Computed values

Formula, Space group, Case, Functional, Computed direct band gap [eV], expt.
2H-tungsten(IV) sulfide, -, -, r²SCAN, 1.888, "smallest direct gap 2.0 eV (300 K, A exciton transition energy, exciton binding not added)"
PbTiCl6, R3, "sheet, 1 layer", rev-vdW-DF2, 2.042, -
Janus SnSSe, P3m1, "sheet, 4 layers", PBE+D3, 0.781, -
ordered NaCl0.6Br0.4, C2/m, -, GGA-PBE, 4.570, -
MgGeO3, C2/m, -, GGA-PBE, 2.311, "MgGeO3 (Pbca): optical gap 5.68 eV (polycrystal, 295 K, diffuse reflectance)"
silicon(IV) selenide, I-42d, "(110) surface, 6.0 Å thick", PBE0@PBE, 3.521, -
BiSbSeTe2, C2/m, -, HSE06@PBE, 0.459, -
Cd2Zn2S3Te, P3m1, "(11-20) surface, 8.1 Å thick", r²SCAN, 1.983, -
TiSiC2, R3m, "(11-20) surface, 9.5 Å thick", MS2, 1.117, -
gamma-diindium trisulfide, P-3m1, -, HSE06@PBE, 1.853, "In2S3 (β, tetragonal, spinel type, I41/amd): smallest direct gap 2.03 eV"
SrIn2P2, P6_3/mmc, -, GGA-PBEsol, 0.290, -
In4NP3, R3m, "(11-20) surface, 4.1 Å thick", GGA-PBEsol, 1.662, -